compound & space group & case & lab value & functional & remark & result \\
\hline
tetragonal ZnPdCuSn & #119 & - & - & r2SCAN+SOC & - & volume 15.4 Å³ per atom \\
LaPdCuZn & R3m & -3.6% biaxial strain in the (11-20) plane, other dimensions held & - & PBEsol & without LO-TO splitting & highest zone-center phonon 235 cm⁻¹ \\
tetragonal sodium zinc arsenate & #82 & -2% uniaxial strain along [100] & - & PBEsol & - & lowest optical phonon at the zone centre (negative if imaginary) 118.1 cm⁻¹; mean electronic relative permittivity 2.945; long-wavelength refractive index (mean over directions) 1.716 \\
cubic InCuSn & #216 & - & - & HSE06 & - & elastic constant C44 23.45 GPa; Poisson's ratio (Hill average) 0.329; longitudinal speed of sound in a polycrystal 3.592 km/s; transverse speed of sound in a polycrystal 1.815 km/s; elastic Debye temperature 216.9 K \\
rhombohedral ordered InSe0.5S0.5 & #160 & - & - & SCAN+rVV10 & - & volume 25.3 Å³ per atom \\
FeSi-type ruthenium monosilicide & #198 & +3% uniaxial strain along [001] & unstrained RuSi (P213): band gap 0.31 eV (activated resistivity) & LDA & doubtful: the gap is so narrow that the bands may be crossed or inverted & computed smallest direct gap 0.308 eV \\
tetragonal TiNbMoZn & #99 & - & - & PBEsol & - & elastic Debye temperature 338.7 K \\
Sc2Ni2Ge & Immm & - & - & HSE06 & - & computed band gap 0.00 eV \\
1T-hafnium disulfide & - & at 1 GPa & HfS2 (P-3m1) at ambient pressure: highest zone-centre phonon 338 cm⁻¹ (Raman at room temperature) & rVV10 & without LO-TO splitting & highest zone-center phonon 329 cm⁻¹ \\
tetragonal Ta2NbRu2Cu & #99 & - & - & HSE06 & - & density of states within about 0.2 eV of the Fermi level 0.445 states/eV per atom \\
PdTe2 & P-3m1 & -2% uniaxial strain along [11-20] & - & MS1 & - & density of states within about 0.2 eV of the Fermi level 0.465 states/eV per atom; mean Fermi velocity 6.824 10⁵ m/s; energy relative to the unstrained cell 2.722 meV/atom; uniaxial stress, positive in tension -1.715 GPa \\
hexagonal ordered W0.6Mo0.4C & #187 & - & - & vdW-DF2 & - & computed band gap 0.00 eV \\
PbSiC3 & R-3m & - & - & HSE06 & - & density of states within about 0.2 eV of the Fermi level 0.093 states/eV per atom \\
monoclinic Sr2Ni2In5Sn & #5 & - & - & r2SCAN & - & formation energy -0.41 eV per atom \\
monoclinic Sb2O2Se & #11 & - & - & r2SCAN+D4 & - & electron effective mass 0.70 electron masses \\
tetragonal CaAcGaO4 & #107 & - & - & PBEsol & - & bulk modulus 148 GPa \\
rhombohedral Te2As2S & #166 & - & - & r2SCAN+D3(BJ) & without LO-TO splitting & highest zone-center phonon 237 cm⁻¹ \\
LuNi4Sn & F-43m & - & - & r2SCAN+rVV10 & - & density of states within about 0.2 eV of the Fermi level 0.791 states/eV per atom \\
hexagonal RbLuO2 & #194 & - & - & r2SCAN & - & computed smallest direct gap 4.093 eV \\
monoclinic Sr3Ca3Pt3Ag2Au & #5 & +2.4% biaxial strain in the (100) plane, other dimensions held & - & r2SCAN & - & computed band gap 0.00 eV \\
LaInZnSn & Pmmm & - & - & PBEsol & - & density of states within about 0.2 eV of the Fermi level 0.482 states/eV per atom; shear modulus (Hill average) 33.94 GPa; Young's modulus (Hill average) 85.91 GPa; Drude plasma energy (mean over directions) 5.625 eV; resistivity times mean free path, ρλ (mean over directions) 12.46 10⁻¹⁶ Ω m²; Poisson's ratio (Hill average) 0.266 \\
tetragonal CoMn8 & #139 & - & - & PET-OMat-S (machine-learned potential) & not the ground state; without LO-TO splitting & highest zone-center phonon 259 cm⁻¹ \\
tetragonal yttrium orthovanadate & #141 & +4.5% shear strain between [001] and [100] & unstrained YVO4 (I41/amd): band gap 3.7 eV (host lattice of activated phosphor) & HISS+SOC & - & computed smallest direct gap 5.374 eV; energy relative to the unstrained cell 4.417 meV/atom; shear stress 2.398 GPa \\
monoclinic Zn2HgPI3 & #6 & - & - & LDA & doubtful: it includes the strain energy of another functional's geometry & formation energy -0.53 eV per atom \\